First-principles data

Ti2N2ClBr (Pmm2, No. 25), -0.75% biaxial strain parallel to (001)
functional: PBE+D3(BJ)
a-axis lattice constant: 3.273 Å
unit-cell parameter b: 3.899 Å
unit cell dimension c: 8.054 Å
density: 3.862 g/cc
mean distance to the closest neighbouring atom: 2.164 Å
min. N–1NN distance: 1.989 Å

zirconium trichloride (P63/mcm, No. 193), +2% biaxial strain parallel to (11-20)
functional: PBE+D3(BJ)
a-axis lattice constant: 6.414 Å
unit cell dimension c: 6.127 Å
density: 3.049 g/cc
mean distance to the closest neighbouring atom: 2.551 Å
min. Cl–1NN distance: 2.549 Å
longest center-to-vertex distance in the Cl coordination polyhedron: 2.552 Å
observed: unstrained ZrCl3 (P63/mcm): a = 6.384, c = 6.134 Å (powder, Guinier X-ray diffraction); unstrained ZrCl3 (phase not stated): density = 3 g/cm³ (291 K)

AgFe3 (Pm-3m, No. 221)
functional: DFT-PBEsol
a-axis lattice constant: 3.694 Å
density: 9.071 g/cc
mean distance to the closest neighbouring atom: 2.612 Å

Zr5SrBa4O15 (Cmmm, No. 65), +1.5% biaxial strain parallel to (001)
functional: DFT-PBE
a-axis lattice constant: 6.054 Å
unit-cell parameter b: 30.25 Å
unit cell dimension c: 4.184 Å
density: 5.777 g/cc
mean distance to the closest neighbouring atom: 2.289 Å
min. Zr–1NN distance: 2.092 Å